How well do first-principles methods describe C4H7AgN2O3 (C2221)?

Volume: calculated: r2SCAN+rVV10 8.88 Å³/atom | lab: 9.41 Å³/atom (296 K, diffraction); 9.43 Å³/atom (296 K, diffraction)